Compound; Symmetry; Method; Volume [Å³/atom]; measured
Nb2O5; Pmmn; r2SCAN; 14.0; Nb2O5 (C2/c): volume 11.91 Å³/atom (diffraction)